Simulation summary

With DFT (r2SCAN), we obtain for B1 tantalum carbide a volume of 11.1 Å3/atom. In the lab, it shows a volume of 11.04 Å³/atom (diffraction).
With DFT (PBEsol), we obtain for Al4GaInP6 [C222, #21] a ΔE_f of -0.48 eV/atom.